C6H9N3O2 (P21): theory against experiment

### Bulk modulus
| source | value | notes |
|---|---|---|
| rVV10 | 19.39 GPa | calculated |
| expt. | 11.6 GPa | single crystal, 298 K, high-pressure single-crystal X-ray diffraction |

### Volume
| source | value | notes |
|---|---|---|
| rVV10 | 8.658 Å³/atom | calculated |
| SevenNet-0+D3(BJ) (machine-learned potential) | 8.479 Å³/atom | calculated |
| r2SCAN+rVV10 | 8.45 Å³/atom | calculated |
| r2SCAN+D3(BJ) | 8.417 Å³/atom | calculated |
| expt. | 8.80 Å³/atom | 5 K, diffraction |
| expt. | 8.85 Å³/atom | 105 K, diffraction |
| expt. | 8.97 Å³/atom | diffraction |